Compound	Space group	Case	Method	Remark	Result	experimental value
stannite silver zinc tin sulfide	-	-	r2SCANh	-	theoretical minimum vertical band gap 1.284 eV; median optical transition energy 6.281 eV	-
C6H8N2	P21/c	at 1.5 GPa	HSE06+D3(BJ)	-	theoretical minimum vertical band gap 4.102 eV	-
CdNa2SiSe3Te	No. 8	at 0.5 GPa	hybrid DFT (HSE06)	-	theoretical minimum vertical band gap 2.311 eV	-
6H-silicon carbide	No. 186	-	GFN1-xTB (tight binding)	-	theoretical minimum vertical band gap 2.961 eV	SiC (3C, F-43m): smallest direct gap = 6.0 eV (298 K)
HgCdAg4Br8	No. 38	-	GFN1-xTB (tight binding)	-	theoretical minimum vertical band gap 3.120 eV	-
BiAlTe	No. 62	-	DFT (r2SCAN)	-	theoretical minimum vertical band gap 1.398 eV	-
alpha-nitrogen	No. 205	-	DD-PBE0	-	theoretical minimum vertical band gap 14.79 eV	N2 (Pa-3): optical gap = 8.5 eV (film, 6 K, VUV absorption)
Sc2O3 (scandium oxide)	No. 167	-	DFT (LDA)	-	theoretical minimum vertical band gap 4.308 eV	Sc2O3 (bixbyite, Ia-3): band gap = 6.3 eV
In3AgSb2Se2	No. 115	-	M06-SX	-	theoretical minimum vertical band gap 0.247 eV	-
Fe2TeSeS2	No. 6	at 12 GPa	DFT (r2SCAN)	doubtful: the gap is so narrow that the bands may be crossed or inverted	theoretical minimum vertical band gap 0.479 eV	-
CsICl6	No. 148	-1.5% biaxial strain in the (0001) plane	hybrid DFT (HSE06)	-	theoretical minimum vertical band gap 3.398 eV; median optical transition energy 5.854 eV; E(ε) − E(0) 0.835 meV per atom; average in-plane stress (tensile positive) -0.160 GPa	-
Rb4F3Br	Pmmm	on the lattice of Cs4F3Br	SCAN	-	theoretical minimum vertical band gap 4.595 eV	-
ZrSeTe	No. 24	+0.5% uniaxial strain along [010]	vdW-DF3-opt2	-	theoretical minimum vertical band gap 1.471 eV	-
Al5Ga2Sb7	No. 160	-1% biaxial strain in the (0001) plane	hybrid DFT (HSE06)	-	theoretical minimum vertical band gap 1.422 eV	-
C6F8O4	No. 2	-3% uniaxial strain along [100]	r2SCAN+D3(BJ)	-	theoretical minimum vertical band gap 3.447 eV	-
Pb5SnS3Te3	No. 8	-	DFT (r2SCAN)	-	theoretical minimum vertical band gap 0.733 eV	-